According to DFT-r2SCAN, cubic antiperovskite Ca3PbN has a shear modulus of 39 GPa and a Young's modulus of 95 GPa. According to DFT-HSE06, Ce3Y4O12 [#1] has a computed band gap of 3.88 eV. According to the RPA on the volume (on PBEsol's orbitals), NaAuO [#139] has a volume by the RPA of 17.08 Å³ per atom. At the r²SCAN+U level, beta-CsCoO2 shows a volume of 19.3 Å³/atom. According to DFT-r2SCAN, Li2Sr6Cr2ON8 [#2] has a volume of 15.1 Å³/atom. In the lab, Li2Sr6Cr2ON8 (P-1) shows a volume of 15.15 Å³/atom (diffraction). At the r²SCAN+U level, Mn2RhO6 [#12] (element: H) shows a capacity on filling it with H of 87 mAh/g and a largest strain on filling it with H of 2.0 %. According to r²SCAN+U, NiCr2TiO6 [R3] has a volume of 9.9 Å³/atom. According to G0W0@r²SCAN, Sr7NbSi2N9 [#11] has a computed excess of the least direct gap over the band gap by G0W0, before the exciton of 0.00 eV. At the DFT-PBE level, Ca5Ni2B4N6 [#5] shows a formation energy of -0.98 eV/atom. According to the learned potential PET-MAD, at its own relaxed structure and not DFT's, BeCl2 [#115] has a volume, as a learned potential alone relaxes it of 32.21 Å³ per atom, a formation energy, as a learned potential alone relaxes it of -1.630 eV per atom and an energy above rivals, as a learned potential alone relaxes it of 22 meV per atom. At the vdW-DF-cx level, CsCl-type TlBr [#221] shows a density of 7.77 g/cm³. Experimentally, it has a density of 7.453 g/cm³ (CsCl type, powder, 301 K, X-ray diffraction). At the DFT-HSE06 level, Cs2O2 [#71] shows a computed least direct gap of 3.20 eV. According to DFT-r2SCAN, BaP2N4 [Ima2] has a density of 4.55 g/cm³ and a cohesive energy of 5.04 eV/atom. At the DFT-r2SCAN level, SrGeN2 [I-42d] shows a magnetic moment of 0.00 μB/atom. At the r²SCAN+U level, KCoO2 [#122] (gap: own, wavelength: 589, thickness: 500) shows a birefringence at 589 nm of 0.082. At the DFT-HSE06 level, K2GdCuMo2O10 [#2] shows a largest atomic moment of 6.88 μB, a magnetisation of 0.00 T and a lead of parallel spins over the best other order of 0.0 meV per magnetic atom.